Simulation summary

PBEsol run on LiRh2As [Fm-3m, No. 225] finished: density of states within about 0.4 eV of the Fermi level = 0.544 states/eV per atom
r2SCAN run on EuSrAsI [R3m, No. 160] (remark: doubtful: it includes the strain energy of another functional's geometry) finished: formation energy = -1.7 eV per atom
LDA run on InGaSe2 [P-6m2], neutral Se-on-Ga antisite, 32-atom cell finished: net spin moment of the cell = 1 μB, largest spin moment on one atom = 0.416 μB
PBEsol run on ordered Si0.5Ge0.5 [P3m1, No. 156], Sb on the Si site (Sb(Si)) (site 2 of 6), site fraction 1/18 finished: lattice constant a = 3.955 Å, lattice constant c = 19.32 Å, mean distance from the doped site to its 4 nearest neighbours = 2.616 Å, change in volume per atom = 1.740 %
r2SCAN run on CoNiSi2 [Pmn21, No. 31] finished: volume = 12 Å³ per atom
LDA run on ordered Al0.5In1.5O3 [R3, No. 146] (remark: doubtful: it includes the strain energy of another functional's geometry) finished: energy of mixing from In2O3 and Al2O3 in the R-3c structure = 39.04 meV/atom
PBEsol run on orthorhombic tridymite (SiO2) [C2221, No. 20] finished: volume = 15 Å³ per atom; vs expt.: volume 15.08 Å³/atom (diffraction)
r2SCAN run on WPtPd [Imm2, No. 44], ε_biaxial = -1.2%, strain plane (001) in the ordered-cell basis finished: density of states within about 0.4 eV of the Fermi level = 0.498 states/eV per atom
PBEsol run on WMoS3Te [Imm2], neutral Mo vacancy (site 1 of 2), 24-atom cell, from the pure elements (remark: doubtful: it includes the strain energy of another functional's geometry) finished: formation energy = 6.4 eV
PBE run on Co2PBr [P-6m2, No. 187] finished: formation energy = -0.1 eV per atom
PBE run on RhPd, (110)-oriented film, thickness ≈ 8 Å, indexed as {100} in the underlying cubic cell, Pt substituted for the outermost Pd finished: density of states within about 0.2 eV of the Fermi level = 1.957 states/eV per atom
PBEsol run on Mo3WSi8 [Immm] finished: density of states within about 0.4 eV of the Fermi level = 0.119 states/eV per atom, shear modulus (Hill average) = 191.8 GPa, Young's modulus (Hill average) = 447.2 GPa
PBEsol run on cubic SrTiO3 [Pm-3m], neutral Ti vacancy, 35-atom cell, from the pure elements finished: formation energy = 15.4 eV
r2SCAN run on ordered CdS0.4Se0.2Te0.4 [Cm, No. 8], As on the Te site (As(Te)) (site 2 of 2), site fraction 1/6 finished: substitution energy = 1.3 eV
LAK run on Cu3RhCo2Al6 [Cmmm, No. 65] (remark: doubtful) finished: magnetic moment = 0.2 μB per atom
PET-OMat-S+D3(BJ) (machine-learned potential) run on ordered Sb2S1.5Se0.5Te [Pm, No. 6] finished: volume = 27 Å³ per atom
BLYP+D3(BJ) run on AlF3 [Pm-3m, No. 221], neutral native F interstitial (F(i)), cell size N_atoms = 32 finished: net spin moment of the cell = 1 μB, largest spin moment on one atom = 0.811 μB
PBE run on CdHgSe2 [P3m1] finished: volume = 30 Å³ per atom
PBEsol+D3 run on K, (110)-oriented film, ~11 Å thick, outermost K replaced by Pb finished: density of states within about 0.2 eV of the Fermi level = 1.339 states/eV per atom
CHGNet 0.3.0 (machine-learned potential) run on hexagonal VSi2 (0001), t_film = 6.3 Å finished: surface energy = 0.8 J/m²
PBE run on Fe2Co3Al [P4/mmm, No. 123] finished: formation energy = -0.2 eV per atom
PET-OMat-S (machine-learned potential) run on hexagonal NbB2 (10-11), t_film = 16.6 Å finished: surface energy = 1.9 J/m²
PET-OMAD-S (machine-learned potential) run on Ga2AlAsSb2 [P3m1] finished: shear modulus (Hill average) = 28.57 GPa, Young's modulus (Hill average) = 72.72 GPa, elastic constant C11 = 95.53 GPa, elastic constant C12 = 33.34 GPa, elastic constant C13 = 29.23 GPa, elastic constant C33 = 104.8 GPa
PBE run on ordered CoGe0.25Si0.75 [R3, No. 146], neutral Ge vacancy (V(Ge)), cell size N_atoms = 32 (remark: doubtful: the moment doesn't fit the electron count, so bands are partly filled on this k-mesh) finished: calculated gap between filled and empty levels = 0.000 eV
HSE06 run on Bi3SbTe6 [Pm], sheet, 2 layers finished: electron affinity = 4.3 eV
HSEsol run on MgAgAs-type ScAuSn (remark: doubtful) finished: calculated widest gap near the Fermi level = 0.298 eV
PBE run on Ga2PSb [P-4m2], Sn substituting for Sb, 12.5% Sn finished: calculated gap between filled and empty levels = 0.000 eV
PBE run on B1 LuS finished: volume = 20 Å³ per atom; vs expt.: volume 19.21 Å³/atom (diffraction)
PBE run on ordered In0.25Ga0.75P0.5Sb0.5 [Cm, No. 8] (remark: doubtful: it includes the strain energy of another functional's geometry) finished: formation energy = -0.2 eV per atom
PBE run on Li2Y [Fd-3m, No. 227], neutral interstitial O atom (O(i)), 24-atom cell, Y-rich growth conditions (remark: doubtful: it includes the strain energy of another functional's geometry) finished: formation energy = -5.5 eV
r2SCAN run on HfZrNbN3 (11-20) [P3m1, No. 156], t_film = 7.9 Å finished: density of states within about 0.2 eV of the Fermi level = 0.457 states/eV per atom
revTPSS run on CoSnO3 [R-3, No. 148] finished: largest spin moment on one atom = 2.612 μB